First-principles data

[HSE06 hybrid DFT] MgHgZn2Te4 (space group P3m1), neutral Zn-on-Hg antisite, 32-atom cell: calculated largest spacing between adjacent energy levels near the Fermi level = 1.526 eV, calculated gap between the highest occupied and lowest unoccupied levels = 1.526 eV
[HSE06 hybrid DFT] cubic magnesium germanide, substitutional Ca impurity at the Mg site (CaMg), 1 in 16: calculated largest spacing between adjacent energy levels near the Fermi level = 0.654 eV, calculated gap between the highest occupied and lowest unoccupied levels = 0.654 eV; vs lab value: undoped Mg2Ge (antifluorite, Fm-3m): band gap 0.54 eV (298 K, indirect)
[r2SCAN+rVV10] SrSnS3 (space group Cmcm): calculated largest spacing between adjacent energy levels near the Fermi level = 0.623 eV, calculated gap between the highest occupied and lowest unoccupied levels = 0.623 eV
[HSE06 hybrid DFT] tetragonal STO, substitutional Li impurity at the Ti site (LiTi), 1 in 8: calculated largest spacing between adjacent energy levels near the Fermi level = 2.665 eV, calculated gap between the highest occupied and lowest unoccupied levels = 0.000 eV, total magnetization of the cell = 3 Bohr magnetons, maximum local spin moment = 0.337 Bohr magnetons; vs lab value: undoped SrTiO3 (I4/mcm): band gap 3.2 eV (single crystal, 4.2 K, spectroscopic ellipsometry)
[HSE06 hybrid DFT] LiLuC2O6 (space group R-3), Cd substituting for Lu, 1 in 4: calculated largest spacing between adjacent energy levels near the Fermi level = 5.944 eV, calculated gap between the highest occupied and lowest unoccupied levels = 0.000 eV, total magnetization of the cell = 1 Bohr magnetons, maximum local spin moment = 0.088 Bohr magnetons
[RS-DDH] MgCdZn3O5 (space group Cm): calculated largest spacing between adjacent energy levels near the Fermi level = 2.507 eV, calculated gap between the highest occupied and lowest unoccupied levels = 2.507 eV
[WC] Cu2HgBr3I (space group P1), substitutional Te impurity at the I site (TeI), 1 in 5 (remark: doubtful: the moment doesn't fit the electron count, so bands are partly filled on this k-mesh): calculated largest spacing between adjacent energy levels near the Fermi level = 0.478 eV, calculated gap between the highest occupied and lowest unoccupied levels = 0.000 eV
[mBEEF] BSeS (space group P-1), neutral Li at an interstitial site (Li_i), 36-atom cell: calculated largest spacing between adjacent energy levels near the Fermi level = 1.012 eV, calculated gap between the highest occupied and lowest unoccupied levels = 1.012 eV
[r2SCAN meta-GGA] cesium tribromide (space group R-3m): calculated largest spacing between adjacent energy levels near the Fermi level = 2.315 eV, calculated gap between the highest occupied and lowest unoccupied levels = 2.315 eV
[MGGAC] Pb4Se3Te (space group Cmmm), neutral Pb interstitial, 32-atom cell: calculated largest spacing between adjacent energy levels near the Fermi level = 0.214 eV, calculated gap between the highest occupied and lowest unoccupied levels = 0.104 eV
[vdW-DF3-opt1] W2STe3 (space group Pmn21), Cl substituting for S, 1 in 4: calculated largest spacing between adjacent energy levels near the Fermi level = 0.445 eV, calculated gap between the highest occupied and lowest unoccupied levels = 0.000 eV
[mBJ] Pb4SnSe2Te3 (space group Cm): calculated largest spacing between adjacent energy levels near the Fermi level = 0.942 eV, calculated gap between the highest occupied and lowest unoccupied levels = 0.942 eV
[RS-DDH] CsCu3O2 (space group P-3m1), substitutional Pt impurity at the Cu site (PtCu), 5.56% Pt (remark: doubtful: a missing or small moment may come from starting with too little spin, or none): calculated largest spacing between adjacent energy levels near the Fermi level = 2.404 eV, calculated gap between the highest occupied and lowest unoccupied levels = 0.000 eV, total magnetization of the cell = 0.000 Bohr magnetons, maximum local spin moment = 0.000 Bohr magnetons
[HSEsol] strontium stannate (space group Imma), substitutional P impurity at the O site (PO) (4-fold site), 4.17% P: calculated largest spacing between adjacent energy levels near the Fermi level = 1.378 eV, calculated gap between the highest occupied and lowest unoccupied levels = 1.378 eV, total magnetization of the cell = 1 Bohr magnetons, maximum local spin moment = 0.471 Bohr magnetons; vs lab value: undoped SrSnO3 (perovskite, Pnma): optical gap 4.06 eV
[BLYP] In4Al3P2As5 (space group P1), neutral P-on-As antisite (site 4 of 5), 28-atom cell: calculated largest spacing between adjacent energy levels near the Fermi level = 0.678 eV, calculated gap between the highest occupied and lowest unoccupied levels = 0.678 eV
[r2SCAN meta-GGA] K2P2O5F2 (space group C2/c), substitutional Si impurity at the P site (SiP), 1 in 8: calculated largest spacing between adjacent energy levels near the Fermi level = 4.865 eV, calculated gap between the highest occupied and lowest unoccupied levels = 1.079 eV
[HISS] In6NPAs4 (space group C2), neutral P on the As site (PAs) (site 2 of 4), 36-atom cell: calculated largest spacing between adjacent energy levels near the Fermi level = 0.518 eV, calculated gap between the highest occupied and lowest unoccupied levels = 0.518 eV
[AK13] In4Al2P5As (space group Cm), Si substituting for P (site 3 of 5), 1 in 15: calculated largest spacing between adjacent energy levels near the Fermi level = 2.117 eV, calculated gap between the highest occupied and lowest unoccupied levels = 0.000 eV
[HSE06 hybrid DFT] GaAl7Sb8 (space group Cm), neutral Ga on the Sb site (GaSb) (site 3 of 8), 32-atom cell: calculated largest spacing between adjacent energy levels near the Fermi level = 1.192 eV, calculated gap between the highest occupied and lowest unoccupied levels = 0.000 eV
[DD-RSH-CAM] Cd6ZnS7 (space group F222): calculated largest spacing between adjacent energy levels near the Fermi level = 2.717 eV, calculated gap between the highest occupied and lowest unoccupied levels = 2.717 eV
[GW (G₀W₀@r2SCAN)] CaB2GeO6 (space group R-3): calculated largest spacing between adjacent energy levels near the Fermi level = 7.763 eV, calculated gap between the highest occupied and lowest unoccupied levels = 7.763 eV
[HSE06 hybrid DFT] In3Ga3P4Sb2 (space group Pmm2): calculated largest spacing between adjacent energy levels near the Fermi level = 0.731 eV, calculated gap between the highest occupied and lowest unoccupied levels = 0.731 eV
[vdW-DF-cx] Mg3HgSe4 (space group Pmn21), substitutional Bi impurity at the Hg site (BiHg), 1 in 4: calculated largest spacing between adjacent energy levels near the Fermi level = 1.545 eV, calculated gap between the highest occupied and lowest unoccupied levels = 0.092 eV
[HISS] Sr3CaIrO6 (space group R-3c), substitutional Cl impurity at the O site (ClO), 1 in 24: calculated largest spacing between adjacent energy levels near the Fermi level = 2.298 eV, calculated gap between the highest occupied and lowest unoccupied levels = 2.039 eV, total magnetization of the cell = 3 Bohr magnetons, maximum local spin moment = 0.629 Bohr magnetons
[HSE06 hybrid DFT] MgGa2SnO6 (space group P-3m1), neutral Sn vacancy, 40-atom cell (remark: doubtful: the moment doesn't fit the electron count, so bands are partly filled on this k-mesh): calculated largest spacing between adjacent energy levels near the Fermi level = 1.579 eV, calculated gap between the highest occupied and lowest unoccupied levels = 0.000 eV, total magnetization of the cell = 3.5 Bohr magnetons, maximum local spin moment = 0.490 Bohr magnetons
[r2SCAN+D3(BJ)-ATM] Mo4Se5Te3 (space group Cm), substitutional S impurity at the Se site (SSe) (site 1 of 5), 20% S: calculated largest spacing between adjacent energy levels near the Fermi level = 0.810 eV, calculated gap between the highest occupied and lowest unoccupied levels = 0.810 eV
[B3LYP] Sr2PtH4 (space group I4/mmm): calculated largest spacing between adjacent energy levels near the Fermi level = 1.941 eV, calculated gap between the highest occupied and lowest unoccupied levels = 1.941 eV
[DD-PBE0] Bi2Ge3O9 (space group P63/m), substitutional Ir impurity at the Ge site (IrGe), 1 in 6: calculated largest spacing between adjacent energy levels near the Fermi level = 3.415 eV, calculated gap between the highest occupied and lowest unoccupied levels = 3.415 eV, total magnetization of the cell = 1 Bohr magnetons, maximum local spin moment = 0.468 Bohr magnetons
[HSE12] InSnTe, substitutional Ga impurity at the Sn site (GaSn) in a sheet, 1 in 8: calculated largest spacing between adjacent energy levels near the Fermi level = 0.785 eV, calculated gap between the highest occupied and lowest unoccupied levels = 0.000 eV
[HSE06 hybrid DFT] stannite Ag2CdGeSe4: calculated largest spacing between adjacent energy levels near the Fermi level = 0.882 eV, calculated gap between the highest occupied and lowest unoccupied levels = 0.882 eV
[HSE06 hybrid DFT] BaSc2O4 (space group I41/amd), Lu substituting for Sc, 1 in 8: calculated largest spacing between adjacent energy levels near the Fermi level = 4.857 eV, calculated gap between the highest occupied and lowest unoccupied levels = 4.857 eV
[HISS] bismuth indate (space group Pnma), substitutional Cd impurity at the Bi site (CdBi), 1 in 8: calculated largest spacing between adjacent energy levels near the Fermi level = 2.898 eV, calculated gap between the highest occupied and lowest unoccupied levels = 1.377 eV, total magnetization of the cell = 1 Bohr magnetons, maximum local spin moment = 0.220 Bohr magnetons